Computed values

At the r2SCAN level, stishovite (silicon dioxide) shows a C33 of 766.3 GPa, a C44 of 257.0 GPa, a polycrystalline Poisson's ratio ν (Hill average) of 0.206, a polycrystalline longitudinal sound velocity of 11.98 km s⁻¹, a speed of sound (shear waves, polycrystal) of 7.285 km s⁻¹ and a Debye temperature (elastic) of 1209 K. In experiments on it, the C33 is 762 GPa (single crystal, Brillouin scattering), the C44 is 252 GPa (stishovite (rutile structure), 298 K), the Poisson's ratio is 0.217 (stishovite), the longitudinal speed of sound is 11.92 km/s (stishovite, 300 K), the transverse speed of sound is 7.36 km/s (stishovite, 298 K, isotropic average from elastic moduli) and the Debye temperature is 1217 K (stishovite, from elastic constants, from room-temperature mean sound velocity). At the PBEsol level, hcp elemental silver (P6_3/mmc) shows a C33 of 195.4 GPa, a C44 of 31.15 GPa, a polycrystalline Poisson's ratio ν (Hill average) of 0.362, a polycrystalline longitudinal sound velocity of 3.909 km s⁻¹, a speed of sound (shear waves, polycrystal) of 1.817 km s⁻¹ and a Debye temperature (elastic) of 238.4 K. In the lab, Ag (Fm-3m) shows a Poisson's ratio of 0.38 (bulk) and a Debye temperature of 214 K (from elastic constants). In the lab, Ag (fcc, Fm-3m) shows a longitudinal speed of sound of 3640 m/s, or 3.64 km/s (293 K) and a transverse speed of sound of 1690 m/s. According to PBEsol, tetragonal ordered K0.4Na0.6F (I4/mmm) has a C33 of 81.53 GPa, a C44 of 17.88 GPa, a polycrystalline Poisson's ratio ν (Hill average) of 0.254, a polycrystalline longitudinal sound velocity of 5.062 km s⁻¹, a speed of sound (shear waves, polycrystal) of 2.908 km s⁻¹ and a Debye temperature (elastic) of 387.5 K. According to PBEsol, tetragonal TiO2 (titania) (P4_2/mnm) (keeping the ZrO2 lattice) has a C33 of 214.5 GPa, a C44 of 70.95 GPa, a polycrystalline Poisson's ratio ν (Hill average) of 0.093, a polycrystalline longitudinal sound velocity of 5.962 km s⁻¹, a speed of sound (shear waves, polycrystal) of 3.995 km s⁻¹ and a Debye temperature (elastic) of 556.4 K. When unstrained TiO2 (phase not stated) is measured, the Poisson's ratio is 0.28 (polycrystal, 298 K). When unstrained TiO2 (rutile, P42/mnm) is measured, the longitudinal speed of sound is 9.26 km/s (polycrystal, Hill average from single-crystal data), the transverse speed of sound is 5.138 km/s (single crystal, 298 K, Hill average from single-crystal constants, ultrasonic pulse) and the Debye temperature is 781 K (from elastic constants, averaged acoustic velocities). According to LDA, CdZnS2 (P-4m2) has a C33 of 101.9 GPa, a C44 of 36.92 GPa, a polycrystalline Poisson's ratio ν (Hill average) of 0.347, a polycrystalline longitudinal sound velocity of 4.840 km s⁻¹, a speed of sound (shear waves, polycrystal) of 2.340 km s⁻¹ and a Debye temperature (elastic) of 284.0 K. According to LDA, tetragonal ordered Mg0.5Hg0.5Se (P-4m2) (keeping the CdHgSe2 lattice) has a C33 of 58.11 GPa, a C44 of 19.33 GPa, a polycrystalline Poisson's ratio ν (Hill average) of 0.367, a polycrystalline longitudinal sound velocity of 3.420 km s⁻¹, a speed of sound (shear waves, polycrystal) of 1.565 km s⁻¹ and a Debye temperature (elastic) of 173.4 K. At the LDA level, trigonal WS2 (tungsten disulphide) (P-3m1) shows a C33 of 58.87 GPa and a C44 of 27.25 GPa. According to PBEsol, rhombohedral ordered Ge1.5Si1.5N4 (R3) has a C33 of 467.9 GPa, a C44 of 105.8 GPa, a polycrystalline Poisson's ratio ν (Hill average) of 0.275, an empirical Vickers hardness estimate of 18.29 GPa, a polycrystalline longitudinal sound velocity of 9.105 km s⁻¹ and a speed of sound (shear waves, polycrystal) of 5.070 km s⁻¹. At the r2SCAN level, LaSc2N3 (P-3m1) shows a C33 of 378.9 GPa and a C44 of 112.5 GPa. According to PBE, GaAl2Sb3 (P3m1) has a C33 of 96.94 GPa and a C44 of 25.68 GPa. According to rVV10, rhombohedral Ge1 S4 Sb2 (R3m) has a C33 of 42.88 GPa, a C44 of 24.68 GPa and a polycrystalline Poisson's ratio ν (Hill average) of 0.256. According to PBEsol, hexagonal C2 Si1 Ti1 (P6_3mc) (keeping the HfSiC2 lattice) has a C33 of 196.0 GPa and a C44 of 58.41 GPa. At the PBE level, wurtzite ZnSe (P63mc) shows a C33 of 113.2 GPa and a C44 of 22.25 GPa. At the PBEsol level, TiS2 (I-42d) shows a C33 of 34.21 GPa, a C44 of 11.60 GPa, a polycrystalline Poisson's ratio ν (Hill average) of 0.232, a polycrystalline longitudinal sound velocity of 3.223 km s⁻¹, a speed of sound (shear waves, polycrystal) of 1.905 km s⁻¹ and a Debye temperature (elastic) of 217.6 K. As measured, TiS2 (P-3m1) has a Debye temperature of 234 K (calorimetric, from T^3 term below 7 K, low-temperature heat capacity). According to PBEsol, trigonal Al1 In2 P3 (P3m1) has a C33 of 137.9 GPa, a C44 of 31.39 GPa, a polycrystalline Poisson's ratio ν (Hill average) of 0.287, an empirical Vickers hardness estimate of 5.407 GPa, a polycrystalline longitudinal sound velocity of 5.418 km s⁻¹ and a speed of sound (shear waves, polycrystal) of 2.959 km s⁻¹. According to rev-vdW-DF2, hexagonal BAs (boron monoarsenide) (P-6m2) has a C33 of 24.47 GPa and a C44 of 5.80 GPa. At the PBE level, tetragonal ordered NaTa0.5Nb0.5O3 (P4/m) shows a C33 of 434.8 GPa, a C44 of 83.73 GPa, a polycrystalline Poisson's ratio ν (Hill average) of 0.186, a polycrystalline longitudinal sound velocity of 7.008 km s⁻¹, a speed of sound (shear waves, polycrystal) of 4.352 km s⁻¹ and a Debye temperature (elastic) of 619.8 K. According to LDA, tetragonal ordered Ge0.75Si0.25 (P-4m2) has a C33 of 133.0 GPa, a C44 of 67.16 GPa, a polycrystalline Poisson's ratio ν (Hill average) of 0.220, an empirical Vickers hardness estimate of 8.283 GPa, a polycrystalline longitudinal sound velocity of 5.686 km s⁻¹ and a speed of sound (shear waves, polycrystal) of 3.406 km s⁻¹. According to r2SCAN, lonsdaleite elemental silicon has a C33 of 226.9 GPa, a C44 of 53.71 GPa, a polycrystalline Poisson's ratio ν (Hill average) of 0.216, an empirical Vickers hardness estimate of 10.26 GPa, a polycrystalline longitudinal sound velocity of 9.004 km s⁻¹ and a speed of sound (shear waves, polycrystal) of 5.420 km s⁻¹. Measurements on Si (Fd-3m) find a longitudinal speed of sound of 9 km/s (anisotropic) and a transverse speed of sound of 5.32 km/s (298 K, quasi-isotropic). Measurements on Si (cubic, Fd-3m) find a Knoop hardness of 1150 kgf/mm² (298 K). Measurements on Si (diamond cubic, Fd-3m) find a Poisson's ratio of 0.28 (300 K, (100) orientation). According to PBE+D3(BJ), rhombohedral Sc2Se3 (scandium sesquiselenide) (R-3m) has a C33 of 54.34 GPa, a C44 of 13.78 GPa and a polycrystalline Poisson's ratio ν (Hill average) of 0.247. At the PBE level, trigonal Al3 P2 Sb1 (P3m1) (keeping the Ga3P2Sb lattice) shows a C33 of 138.8 GPa, a C44 of 33.61 GPa, a polycrystalline Poisson's ratio ν (Hill average) of 0.257, a polycrystalline longitudinal sound velocity of 6.207 km s⁻¹, a speed of sound (shear waves, polycrystal) of 3.548 km s⁻¹ and a Debye temperature (elastic) of 408.3 K. At the PBEsol+D3 level, wurtzite CdTe (P63mc) shows a C33 of 74.25 GPa, a C44 of 11.26 GPa, a polycrystalline Poisson's ratio ν (Hill average) of 0.368, a polycrystalline longitudinal sound velocity of 3.242 km s⁻¹, a speed of sound (shear waves, polycrystal) of 1.480 km s⁻¹ and a Debye temperature (elastic) of 155.2 K. When CdTe (phase not stated) is measured, the Debye temperature is 158 K (bulk value). When CdTe (zincblende, F-43m) is measured, the Poisson's ratio is 0.41, the longitudinal speed of sound is 3.35 km/s and the transverse speed of sound is 1.7 km/s (300 K). At the r2SCAN level, wurtzite cadmium(II) oxide shows a C33 of 94.55 GPa, a C44 of 19.25 GPa, a polycrystalline Poisson's ratio ν (Hill average) of 0.426, a polycrystalline longitudinal sound velocity of 4.346 km s⁻¹, a speed of sound (shear waves, polycrystal) of 1.556 km s⁻¹ and a Debye temperature (elastic) of 206.9 K. Measurements on CdO (Fm-3m) find a Debye temperature of 450 K. At the PBEsol level, tetragonal Cu1 Na1 Te2 Zn1 (P-4m2) shows a C33 of 73.08 GPa, a C44 of 2.21 GPa and a polycrystalline Poisson's ratio ν (Hill average) of 0.408. According to AM05, wurtzite AlN (P63mc) has a C33 of 352.8 GPa, a C44 of 112.0 GPa, a polycrystalline Poisson's ratio ν (Hill average) of 0.252, an empirical Vickers hardness estimate of 18.08 GPa, a polycrystalline longitudinal sound velocity of 10.53 km s⁻¹ and a speed of sound (shear waves, polycrystal) of 6.066 km s⁻¹. Measurements on it find a C33 of 395 GPa (wurtzite), a C44 of 118 GPa (hexagonal, single crystal, 298 K), a Poisson's ratio of 0.25 (hexagonal, ceramic), a Vickers hardness of 12 GPa (ceramic, hot-pressed), a longitudinal speed of sound of 10400 m/s (single crystal, thickness extensional mode) and a transverse speed of sound of 6.4 km/s (from the single-crystal elastic constants). At the PBEsol level, hexagonal Au2 Th1 (P6/mmm) (at 3 gigapascals) shows a C33 of 140.3 GPa, a C44 of 41.07 GPa, a polycrystalline Poisson's ratio ν (Hill average) of 0.346, a polycrystalline longitudinal sound velocity of 3.509 km s⁻¹, a speed of sound (shear waves, polycrystal) of 1.704 km s⁻¹ and a Debye temperature (elastic) of 205.5 K. At the PBEsol level, wurtzite gallium(III) nitride (P6_3mc) (keeping the AlN lattice) shows a C33 of 458.4 GPa, a C44 of 92.93 GPa, a polycrystalline Poisson's ratio ν (Hill average) of 0.323, a polycrystalline longitudinal sound velocity of 7.841 km s⁻¹, a speed of sound (shear waves, polycrystal) of 4.012 km s⁻¹ and a Debye temperature (elastic) of 611.8 K. In the lab, unstrained GaN (P63mc) shows a C44 of 105 GPa (298 K), a Poisson's ratio of 0.18 (single crystal, 298 K), a transverse speed of sound of 4.444 km/s (single crystal, average of measured single-crystal elastic constants) and a Debye temperature of 600 K (298 K). In the lab, unstrained GaN (wurtzite, P63mc) shows a C33 of 381 GPa (single crystal, GaN substrate) and a longitudinal speed of sound of 8 km/s. According to LDA, rutile SnO2 (P42/mnm) has a C33 of 428.6 GPa, a C44 of 93.80 GPa and a polycrystalline Poisson's ratio ν (Hill average) of 0.307. When SnO2 (P42/mnm) is measured, the C33 is 449 GPa (single crystal, ultrasonic pulse superposition), the C44 is 103.1 GPa (single crystal, 300 K) and the Poisson's ratio is 0.29 (single crystal, Voigt-Reuss-Hill average of ultrasonic elastic constants). According to r2SCAN+rVV10, tetragonal ordered Zr0.5Hf0.5O2 (I-4m2) has a C33 of 235.8 GPa, a C44 of 19.07 GPa, a polycrystalline Poisson's ratio ν (Hill average) of 0.399, a polycrystalline longitudinal sound velocity of 6.207 km s⁻¹, a speed of sound (shear waves, polycrystal) of 2.550 km s⁻¹ and a Debye temperature (elastic) of 356.2 K. According to PBEsol, tetragonal Nb1 O6 Sn1 Sr2 (P4/mmm) has a C33 of 276.9 GPa, a C44 of 65.47 GPa, a polycrystalline Poisson's ratio ν (Hill average) of 0.230, a polycrystalline longitudinal sound velocity of 6.246 km s⁻¹, a speed of sound (shear waves, polycrystal) of 3.698 km s⁻¹ and a Debye temperature (elastic) of 513.6 K. At the LDA level, hexagonal cadmium(II) selenide shows a C33 of 90.68 GPa and a C44 of 13.27 GPa. When CdSe (P63mc) is measured, the C33 is 83.6 GPa (hexagonal, single crystal, constant electric field) and the C44 is 13.15 GPa (single crystal, 298 K). At the LDA level, NaTlF4 (R-3m) shows a C33 of 92.44 GPa, a C44 of 31.51 GPa, a polycrystalline Poisson's ratio ν (Hill average) of 0.328, a polycrystalline longitudinal sound velocity of 4.095 km s⁻¹, a speed of sound (shear waves, polycrystal) of 2.073 km s⁻¹ and a Debye temperature (elastic) of 296.2 K.